Calculations on TaVO5 (tantalum vanadium oxide) (space group Pmn21, orthorhombic) with DFT-PBEsol yield a volume of 13 A^3/atom. As measured, TaVO5 (Pnma) has a volume of 16.19 Å³/atom (diffraction).

Calculations on Mn3PtF8 (space group P-42m) (on the lattice of Mn3NiF8) with DFT-PBEsol yield a net magnetic moment μ of 0.2 μ_B/atom.

Calculations on Lu2Fe3Si5 (lutetium iron silicide) (space group Ibam, orthorhombic) with DFT-PBE yield a computed band gap E_g of 0.0 eV. When Lu2Fe3Si5 (Sc2Fe3Si5 type, P4/mnc) is measured, the band gap is 0 eV (a metal, no gap).

With r2SCAN+SOC, we obtain for an atomically thin sheet of MoReS4 (molybdenum rhenium sulfide) (biaxial in-plane strain ε = -3%) a work function of 4.5 eV.

Calculations on Sn2Pb3Si3 (space group Pm) (-0.8% biaxial strain in the (001) plane) with DFT-PBE (remark: doubtful) yield a strain energy per atom of 0.517 meV atom⁻¹.

Calculations on AgSn2 (space group Fm-3m) with DFT-PBEsol yield an electronic density of states near the Fermi level (within about 0.2 eV) of 0.522 states/eV per atom, a modulus of rigidity (Hill average) of 3.83 GPa, an E_VRH of 11.27 GPa, a C11 of 85.16 GPa, a C12 of 56.85 GPa and a C44 of 0.91 GPa.

With rev-vdW-DF2, we obtain for YNbSe2Te2 (space group P-6m2, hexagonal) a volume of 27 A^3/atom.

With DFT-PBE, we obtain for CdMnSe2 (cadmium manganese selenide) (space group P3m1, trigonal) a lattice constant a of 4.295 Å, a c-axis lattice parameter of 6.955 Å, a density ρ of 4.861 g cm⁻³ and a mean nearest-neighbour (NN) spacing of 2.585 Å.

With LAK, we obtain for YGa2AlN4 (yttrium gallium aluminum nitride) (space group P-42m, tetragonal) a computed band gap E_g of 2.3 eV.

With PET-OMat-S (machine-learned potential), we obtain for Zn4HgSnS6 (zinc mercury tin sulfide) (space group P-3m1, trigonal) a volume of 19 A^3/atom.

With MACE-MPA-0 (machine-learned potential), we obtain for TiWCo2 (space group P4/mmm) a modulus of rigidity (Hill average) of 84.48 GPa, an E_VRH of 224.8 GPa, a C11 of 355.4 GPa, a C12 of 139.0 GPa, a C13 of 185.8 GPa and a C33 of 261.4 GPa.

With rev-vdW-DF2, we obtain for GaB3N2P2 (space group P3m1) an E_form of 0.1 eV/atom.

With MACE-MPA-0 (machine-learned potential), we obtain for LaYCu2Sb4 (lanthanum yttrium copper antimonide) (space group P4mm, tetragonal) a lowest ω_opt(Γ) (< 0 if imaginary) of 16.93 1/cm.

With DFT-r2SCAN, we obtain for GaBAsSb (space group R3m, rhombohedral) an electronic density of states near the Fermi level (within about 0.2 eV) of 0.337 states/eV per atom and an average electron speed at the Fermi level of 9.502 10⁵ m/s.

With DFT-PBE, we obtain for cubic AlF3 a density ρ of 2.893 g cm⁻³, a mean nearest-neighbour (NN) spacing of 1.820 Å, a lattice constant a of 3.640 Å and a mean distance d_avg of the 6 nearest atoms from the Al site of 1.820 Å. Experiment gives AlF3 (trigonal, R-3c) a density of 3.1 g/cm³.

Calculations on CdZnSe2 (space group P3m1) with DFT-r2SCAN yield a volume of 26 A^3/atom.

With DFT-PBEsol, we obtain for Cd2Sn2GeO8 (space group C2/m, monoclinic) an E_form of -1.5 eV/atom.

Calculations on YNbO4 (yttrium niobium oxide) (space group P-4m2, tetragonal) with revPBE (remark: doubtful) yield a harmonic average of the effective mass of holes over crystal directions of 1.390 m_e.

With SevenNet-l3i5 (machine-learned potential), we obtain for FeIrMn2 intermetallic (space group Fm-3m, cubic) (uniaxial strain ∥ [001]: +0.5%) a volume of 13 A^3/atom.

Calculations on H2ZnSO5 (space group P-1) (-1.2% biaxial strain in the (100) plane) with PBEsol+D3(BJ) (remark: doubtful: the differences between the cells may be largely numerical noise or rounding) yield an electron effective mass of 0.47 m_e.

With PBEsol+D3, we obtain for Au2AsPO8 (space group C2) (+1.5% biaxial strain in the (001) plane) a computed minimum direct energy gap of 1.559 eV.

With DFT (LDA), we obtain for Al3P2As (space group P3m1) a volume of 21 A^3/atom.

With DFT-PBE, we obtain for HgMgSeTe (space group R3m, rhombohedral) a C33 of 59.37 GPa, a C44 of 11.31 GPa, a VRH Poisson's ratio of 0.337, a longitudinal wave velocity of the polycrystalline aggregate of 3.158 km/s, a transverse acoustic velocity v_T in polycrystalline form of 1.565 km/s and a θ_D^el of 164.9 K.

Calculations on LiCl (lithium chloride) (space group P63mc, hexagonal) ((0001)-plane biaxial strain: -2.4%, cell clamped out of plane) with GW (G0W0 from LDA) yield a computed band gap E_g of 9.1 eV. In the lab, unstrained LiCl (phase not stated) shows a band gap of 9.4 eV (minimum gap).

With SevenNet-l3i5 (machine-learned potential), we obtain for HfZrW2O8 (hafnium zirconium tungsten oxide) (space group C222, orthorhombic) (remark: doubtful: it relaxed to a cell whose proportions differ from the given one's by over 8%; without LO-TO splitting) a highest optical phonon frequency at Γ of 793 1/cm.

With SevenNet-0 (machine-learned potential), we obtain for CaCdZnSb2 (calcium cadmium zinc antimonide) (space group P3m1, trigonal) (ε_biax = -1% in the (0001) plane) a volume of 28 A^3/atom.

With DFT-PBE, we obtain for HfZr3TiN5 (hafnium zirconium titanium nitride) (space group Cm, monoclinic) (uniaxial strain ∥ [001]: -2.4%) an electronic density of states near the Fermi level (within about 0.2 eV) of 0.353 states/eV per atom.

Calculations on Mn2Fe2Co10NiPd (space group I4/mmm, tetragonal) with DFT-PBEsol yield a net magnetic moment μ of 1.3 μ_B/atom.

With PBE+U, we obtain for YMn7O12 (yttrium manganese oxide) (space group Im-3, cubic) an E_form of -2.2 eV/atom.

Calculations on AuAgSn2 (space group Imm2) with DFT-PBEsol yield an electronic density of states at the Fermi level N(E_F) of 0.331 states/eV per atom.

Calculations on Cd2Zn2S3Te (space group P3m1, trigonal) with DFT-PBE yield an E_form of -0.6 eV/atom.

With HSEsol, we obtain for ε-LiV2O5 a computed band gap E_g of 0.9 eV.